[optPBE-vdW] orthorhombic NiCrW (space group Imma, orthorhombic), (010) plane strained biaxially by +2%: DOS within ~0.2 eV of EF = 1.207 states/eV per atom, strain energy = 11.41 meV/atom, mean in-plane stress σ∥ (positive = tensile) = 6.946 GPa
[r2SCAN meta-GGA] cubic TaSr6O8 (space group Fm-3m, cubic): DOS within ~0.4 eV of EF = 0.289 states/eV per atom
[r2SCAN meta-GGA] tetragonal Ta4BaO6 (space group P4/mmm, tetragonal): compression modulus = 220 GPa
[TASK] rhombohedral GaCuSi2O6 (space group R3, rhombohedral): electron band mass = 0.41 mₑ
[DFT (PBEsol)] hexagonal LaRbS2 (space group P63/mmc, hexagonal): average volume per atom = 29.7 Å³/atom; vs experiment: LaRbS2 (R-3m): volume 30.54 Å³/atom (293 K, diffraction)
[DFT (PBEsol)] orthorhombic Al2Cu2PtRh (space group Fmm2, orthorhombic): DOS within ~0.2 eV of EF = 0.537 states/eV per atom
[revTPSS] rhombohedral CuRb2Cs3SbP (space group R3m, rhombohedral): computed bandgap = 1.06 eV
[BEEF-vdW] triclinic K2BeSiTeSe3 (space group P1, triclinic): computed lowest direct band-gap energy E_dir = 2.742 eV
[PET-OMat-S (machine-learned potential)] monoclinic Mo6NiTa2 (space group C2/m, monoclinic): wavenumber of the lowest-lying optical phonon at the Brillouin zone centre (negative if imaginary) = 114.0 cm^-1
[MACE-MPA-0 (machine-learned potential)] cubic SnCrSrBaO6 (space group F-43m, cubic), (001) plane strained biaxially by -3%: average volume per atom = 12.8 Å³/atom
[DFT (PBEsol)] Hf2Ti4NiSb (space group Pm), +1.6% biaxial strain in the (100) plane: average volume per atom = 17.4 Å³/atom
[DFT (PBEsol)] Al4GaN4As (space group I-4m2), +3% uniaxial strain along [001], other dimensions held: DOS within ~0.2 eV of EF = 0.144 states/eV per atom, strain energy = 7.027 meV/atom, uniaxial stress σ (positive in tension) = 5.898 GPa
[r2SCAN+rVV10] trigonal Pt2NbSe5Te (space group P3m1, trigonal): wavenumber of the lowest-lying optical phonon at the Brillouin zone centre (negative if imaginary) = 21.09 cm^-1
[r2SCAN meta-GGA] orthorhombic SnGe5Pb2 (space group Pmm2, orthorhombic): average volume per atom = 28.6 Å³/atom
[DFT (PBEsol)] MgCd5S6 (space group C222): computed bandgap = 1.36 eV
[WC] hexagonal SnCoIn2 (space group P63/mmc, hexagonal): total magnetic moment per atom = 0.18 μ_B/atom
[HSE06 hybrid DFT] V2TaC2 (space group C2/c) (remark: without LO-TO splitting): ω_max(Γ) = 761 cm^-1
[DFT (PBEsol)] tetragonal Sn8GePb7 (space group P-4, tetragonal), (110) plane strained biaxially by -2.4% (remark: doubtful): strain energy = 8.504 meV/atom
[r2SCAN meta-GGA] trigonal Al6Cu2AgNi (space group P3m1, trigonal): ΔEf = -0.25 eV atom⁻¹
[r2SCAN meta-GGA] D024 Pt3Ti (space group P63/mmc, hexagonal), (10-10) plane strained biaxially by +1.5%: DOS within ~0.4 eV of EF = 0.516 states/eV per atom, strain energy = 9.185 meV/atom, mean in-plane stress σ∥ (positive = tensile) = 6.358 GPa
[HSE06 hybrid DFT] tetragonal In3Co4Mg (space group P4/mmm, tetragonal) (remark: without LO-TO splitting): ω_max(Γ) = 303 cm^-1
[BEEF-vdW] tetragonal InCa2 (space group I4/mmm, tetragonal) (remark: doubtful): DOS within ~0.2 eV of EF = 0.696 states/eV per atom, structural energy difference relative to the P-62m form = 31.07 meV/atom
[r2SCAN meta-GGA] rhombohedral Ga3AuZr2 (space group R-3m, rhombohedral): average volume per atom = 17.4 Å³/atom
[GAM] zircon-type HfSiO4, +1% strain applied along the [001] axis: average volume per atom = 11.0 Å³/atom; vs experiment: unstrained HfSiO4 (I41/amd): volume 10.73 Å³/atom (diffraction)